Crystal, Space group, lab value, Functional, Remark, Result
V3PdSb4, No. 63, -, r2SCAN, -, largest atomic magnetic moment 2.16 μB; saturation magnetization 0.00 T; magnitude of the spin polarization at the Fermi level 0.00 %; E(lowest non-FM order) − E(FM) -194 meV per magnetic atom
calcium metaborate(001) slab, No. 4, -, r2SCAN, -, surface energy σ 0.90 J m⁻²
BiVSiO6, P21/c, -, r2SCAN+rVV10, -, atomic volume 13.1 Å³ per atom
CaNb3O8, Cm, -, r2SCAN, -, atomic volume 14.4 Å³ per atom
ZrTa2Ge3, No. 55, -, r2SCAN, -, formation energy from the elements -0.41 eV/atom
MnFeSe2I, No. 47, -, r2SCAN+rVV10, the magnetic order is undecided, net magnetic moment μ 0.00 μ_B/atom
LaCoC2, Amm2, -, the RPA on formation and cohesion (on r2SCAN's orbitals), from ferromagnetic hcp Co, RPA formation energy -0.28 eV/atom
SrI2Br4, No. 88, -, an optimally tuned hybrid (PBE-based), -, tuned amount of Fock exchange in the short range 46.5 %; position variance ⟨r²⟩ − ⟨r⟩² of the tuning Wannier function 2.10 Å²
TlIn3S5, No. 12, -, r2SCAN, -, formation energy from the elements -0.74 eV/atom
La2Re2O7, No. 36, -, HSE06, -, "calculated smallest direct band-gap energy Eg,dir 2.46 eV; density ρ 8.57 g/cc; formation energy ΔEcp relative to the most competing phases 83 meV/atom"
BaCu2Si2O7, No. 62, -, a test of r2SCAN's magnetic order (no splitting calculated), -, HSE06-calculated average altermagnetic (AM) splitting of opposite-spin bands 0.000 eV
Ti2NbO5, No. 31, -, r2SCAN+U, -, density ρ 5.06 g/cc; formation energy ΔEcp relative to the most competing phases 32 meV/atom
Sc3S4, Fd-3m, -, r2SCAN, -, density ρ 2.84 g/cc; atomisation energy per atom 5.49 eV/atom; D(EF) 0.618 per eV per atom
BiCu4O4, No. 12, -, r2SCAN+rVV10, -, largest atomic magnetic moment 0.61 μB; saturation magnetization 0.00 T; E(lowest non-FM order) − E(FM) -15 meV per magnetic atom
infinite-layer CaCuO2, -, -, r2SCAN, -, density ρ 4.84 g/cc; formation energy ΔEcp relative to the most competing phases 8 meV/atom; atomisation energy per atom 4.92 eV/atom
CuTiO2, No. 51, -, "PET-MAD, harmonic, on a structure that the potential relaxed and DFT didn't", -, "minimum optical mode frequency at Γ from a machine-learning force field (MLFF, imaginary modes negative) 12 cm⁻¹; highest Γ-point phonon frequency without LO-TO splitting (machine-learning potential) 731 cm⁻¹; lowest phonon frequency at cell-doubling wavevectors from a machine-learning potential (negative if imaginary) 6 cm⁻¹; most negative phonon frequency (MLIP, 0 if no imaginary modes) 0 cm⁻¹; maximum phonon frequency (machine-learning potential) 802 cm⁻¹; MLIP-predicted mean phonon wavenumber 319 cm⁻¹"
perfluoromethane, No. 217, CF4 (C2/c): volume = 13.28 Å³/atom (diffraction), optB86b-vdW, -, atomic volume 14.4 Å³ per atom
K2CuMn2(SeH)Se3, No. 39, -, r2SCAN, -, density ρ 4.03 g/cc; formation energy ΔEcp relative to the most competing phases 45 meV/atom; atomisation energy per atom 3.33 eV/atom
SrYPd2Bi3, No. 25, -, r2SCAN, -, density ρ 8.83 g/cc; formation energy ΔEcp relative to the most competing phases 30 meV/atom; atomisation energy per atom 3.80 eV/atom; D(EF) 0.39 per eV per atom
KCN, Pmmn, -, "diffusion Monte Carlo on cohesion (with LDA's fixed nodes, against r2SCAN)", -, DMC correction to the cohesive energy 0.03 eV/atom
bismuth iron oxide(21-30) slab, No. 185, -, r2SCAN+rVV10, perhaps lowered by a distortion, surface energy σ 0.56 J m⁻²
Y2ZrGeTe6, C2, -, r2SCAN+rVV10, -, density ρ 5.60 g/cc; formation energy ΔEcp relative to the most competing phases 57 meV/atom; atomisation energy per atom 4.50 eV/atom
Zn2HfGeW2O12, No. 30, -, r2SCANh, -, net magnetic moment μ 0.00 μ_B/atom
HgWI6, No. 2, -, r2SCAN+rVV10, -, atomic volume 39.6 Å³ per atom